Computed values

HSE03 gives VNi2Zn (P4/mmm, tetragonal) (keeping the VRu2Zn lattice) a DOS near EF (about ±0.2 eV) of 0.371 states/eV per atom, a spin polarisation of the electronic states near the Fermi level of 49.98 % and a largest single-site spin moment (m_max) of 1.751 μ_B.
HSE predicts that Zn2SnSiSbAs3 (P1, triclinic) has an enthalpy of formation of -0.21 eV atom⁻¹.
LDA (VWN) gives CsCl-type CoSi a net spin moment of 0.17 Bohr magnetons per atom.
optB88-vdW predicts that orthorhombic Sb2Se3 (Pnma) has an enthalpy of formation of -0.27 eV atom⁻¹. In experiments on Sb2Se3 (Pnma), the formation enthalpy is -128 kJ/mol (at 298.15 K, by direct synthesis calorimetry).